[r²SCAN] Ga2InSb3 (space group C222): volume = 31 Å³/atom
[LDA] Ag3Sb (space group Pmmn): volume = 18 Å³/atom [measured: volume 19.03 Å³/atom (diffraction)]
[BLYP+D3] KCsBr2 (space group R-3m), at 3 GPa: volume = 38 Å³/atom
[PBEsol] Ni2LaCaSi4 (space group Amm2), at 6 GPa: volume = 16 Å³/atom
[PET-OMAD-S (machine-learned potential)] ScK2CsP2O8 (space group P-3m1), +2.4% uniaxial strain along [11-20]: volume = 15 Å³/atom [measured: unstrained ScK2CsP2O8 (P-3m1): volume 14.72 Å³/atom (293 K, diffraction)]
[mBEEF] CuAgRb2Te2 (space group P-6m2): volume = 33 Å³/atom
[LDA] ScCl2Br (space group C2/m): volume = 25 Å³/atom
[PBEsol] TaLuAs2 (space group P63/mmc): volume = 19 Å³/atom
[r²SCAN] Ca2MgS3 (space group Immm): volume = 21 Å³/atom
[r²SCAN-L] Cd2RuTa3 (space group P4/mmm): volume = 18 Å³/atom
[r²SCAN] Au2LaSi2 (space group I4/mmm): volume = 20 Å³/atom [measured: volume 19.15 Å³/atom (diffraction)]
[MACE-MPA-0 (machine-learned potential)] PtMo3 (space group P2/m): volume = 16 Å³/atom [measured: PtMo3 (Pm-3n): volume 15.50 Å³/atom (diffraction)]